In2AlAs3 (Pm); hybrid DFT (HSE06); calculated maximum gap around the Fermi energy 1.058 eV; calculated energy gap between occupied and unoccupied states 1.058 eV
Nb4Pt5Ge5 (C2), neutral platinum vacancy defect (8-fold site), calculated in a cell of 28 atoms; hybrid DFT (HSE06); calculated maximum gap around the Fermi energy 0.936 eV; calculated energy gap between occupied and unoccupied states 0.936 eV
KSb4F13 (I-4), neutral antimony vacancy defect, calculated in a cell of 36 atoms; DFT (r2SCAN); calculated maximum gap around the Fermi energy 2.333 eV; calculated energy gap between occupied and unoccupied states 1.286 eV
Ga3AlAs2Sb2 (C2), zinc incorporated on the gallium sublattice (site 2 of 2), sublattice concentration 1/12; hybrid DFT (HSE06); calculated maximum gap around the Fermi energy 1.178 eV; calculated energy gap between occupied and unoccupied states 0.000 eV
Fr2RbSb (P6_3/mmc), bismuth incorporated on the antimony sublattice, sublattice concentration 1/8; r2SCANh; calculated maximum gap around the Fermi energy 0.424 eV; calculated energy gap between occupied and unoccupied states 0.424 eV
gallium(II) sulfide (GaS) (R-3m); AK13; calculated maximum gap around the Fermi energy 2.750 eV; calculated energy gap between occupied and unoccupied states 2.750 eV [observed: GaS (3-layer polytype, R-3m): band gap 2.55 eV (film, room-temperature photoluminescence)]
ScAgTe2 (P-42_1m), neutral tellurium vacancy defect, calculated in a cell of 32 atoms; RS-DDH; calculated maximum gap around the Fermi energy 0.909 eV; calculated energy gap between occupied and unoccupied states 0.909 eV
HfTi3O8 (Cm), neutral oxygen vacancy defect (site 5 of 8), calculated in a cell of 36 atoms; GW (G₀W₀@r2SCAN); calculated maximum gap around the Fermi energy 2.155 eV
lithium tetrahydroborate phase III; DFT-PBEsol; calculated maximum gap around the Fermi energy 5.064 eV; calculated energy gap between occupied and unoccupied states 5.064 eV
MgB4 (Pnma), Sc substituting for Mg, 1 in 8; hybrid DFT (HSE06); calculated maximum gap around the Fermi energy 0.238 eV; calculated energy gap between occupied and unoccupied states 0.000 eV
BaSrMnO4 (I4mm), indium incorporated on the manganese sublattice, sublattice concentration 1/4; hybrid DFT (HSE06); calculated maximum gap around the Fermi energy 2.107 eV; cell spin magnetic moment 2 Bohr magnetons; maximum local spin moment 2.732 Bohr magnetons
CdHg4Zn3S8 (P3m1), neutral mercury vacancy defect (site 2 of 4), calculated in a cell of 48 atoms; hybrid DFT (HSE06) (remark: doubtful); calculated maximum gap around the Fermi energy 0.856 eV; cell spin magnetic moment 0.000 Bohr magnetons
Y2Sc3In3N8 (Cmm2), neutral N vacancy (next to 1 In, 3 Sc and 2 Y), 32-atom cell; hybrid DFT (HSE06); calculated maximum gap around the Fermi energy 1.610 eV; calculated energy gap between occupied and unoccupied states 0.000 eV
orthorhombic magnesium silicon nitride (Pna2_1); hybrid DFT (HSE06); calculated maximum gap around the Fermi energy 5.553 eV; calculated energy gap between occupied and unoccupied states 5.553 eV [observed: band gap 5.6 eV (X-ray emission and absorption)]
Ga3AlP3As (Pm), neutral gallium on the phosphorus site (next to 2 Al and 2 Ga), calculated in a cell of 32 atoms; DFT (LDA); calculated maximum gap around the Fermi energy 0.535 eV; calculated energy gap between occupied and unoccupied states 0.000 eV
Tl2InTiCl6 (R-3), manganese incorporated on the titanium sublattice, sublattice concentration 1/4; DFT (r2SCAN); calculated maximum gap around the Fermi energy 0.485 eV; calculated energy gap between occupied and unoccupied states 0.000 eV
In5GaP6 (C2), neutral phosphorus vacancy defect (site 1 of 3), calculated in a cell of 36 atoms; r2SCAN+D3(BJ)-ATM (remark: doubtful: the moment doesn't fit the electron count, so bands are partly filled on this k-mesh); calculated maximum gap around the Fermi energy 0.395 eV; calculated energy gap between occupied and unoccupied states 0.000 eV
InGa2AlO6 (R-3); DD-r2SCANH; calculated maximum gap around the Fermi energy 5.745 eV; calculated energy gap between occupied and unoccupied states 5.745 eV
MgCd3S2Se2 (R3m), bismuth incorporated on the magnesium sublattice, sublattice concentration 1/4; hybrid DFT (HSE06); calculated maximum gap around the Fermi energy 1.090 eV; calculated energy gap between occupied and unoccupied states 0.495 eV; cell spin magnetic moment 1 Bohr magnetons; maximum local spin moment 0.321 Bohr magnetons
In3AsS3 (P1); hybrid DFT (HSE06); calculated maximum gap around the Fermi energy 1.177 eV; calculated energy gap between occupied and unoccupied states 1.177 eV
strontium aluminate (SrAl2O4) (Ama2); DFT-PBEsol; calculated maximum gap around the Fermi energy 3.878 eV; calculated energy gap between occupied and unoccupied states 3.878 eV [observed: SrAl2O4 (P21): band gap 6.5 eV]
CsScS2 (R3m), P substituting for S (site 2 of 2), 1 in 14; hybrid DFT (HSE06); calculated maximum gap around the Fermi energy 1.136 eV; calculated energy gap between occupied and unoccupied states 1.036 eV; cell spin magnetic moment 1 Bohr magnetons; maximum local spin moment 0.504 Bohr magnetons
ScInGe2O7 (C2), neutral interstitial indium, calculated in a cell of 33 atoms; DFT (r2SCAN); calculated maximum gap around the Fermi energy 1.806 eV; calculated energy gap between occupied and unoccupied states 0.000 eV
Ca2MnO3 (P-3m1), bismuth incorporated on the manganese sublattice, sublattice concentration 1/4; optPBE-vdW; calculated maximum gap around the Fermi energy 1.183 eV; calculated energy gap between occupied and unoccupied states 0.000 eV
SrCaZnPAs (Cmc21), In substituting for Zn, 1 in 6; hybrid DFT (HSE06); calculated maximum gap around the Fermi energy 1.245 eV; calculated energy gap between occupied and unoccupied states 0.000 eV
silver tetracyanoborate (AgBC4N4) (P-43m), aluminum incorporated on the carbon sublattice, sublattice concentration 1/16; hybrid DFT (HSE06) (remark: doubtful); calculated maximum gap around the Fermi energy 2.617 eV
InGa3Al2As6 (P1); DFT (LDA); calculated maximum gap around the Fermi energy 0.250 eV; calculated energy gap between occupied and unoccupied states 0.250 eV
TeS (P1); HSE06+D3(BJ); calculated maximum gap around the Fermi energy 1.372 eV; calculated energy gap between occupied and unoccupied states 1.372 eV
B4 magnesium selenide, iridium incorporated on the magnesium sublattice, x_Ir = 2.78%; DFT (LDA) (remark: doubtful); calculated maximum gap around the Fermi energy 0.530 eV [observed: undoped MgSe (zinc blende, F-43m): band gap 4.05 eV (300 K)]
Tl5Te2Br (I4/mcm); hybrid DFT (HSE06); calculated maximum gap around the Fermi energy 0.522 eV; calculated energy gap between occupied and unoccupied states 0.522 eV
Na3AsSe3 (R3c), tin incorporated on the arsenic sublattice, sublattice concentration 1/4; PBE0 (remark: doubtful); calculated maximum gap around the Fermi energy 1.638 eV
cesium lead trifluoride (CsPbF3) (R3c); DFT-PBEsol; calculated maximum gap around the Fermi energy 3.311 eV; calculated energy gap between occupied and unoccupied states 3.311 eV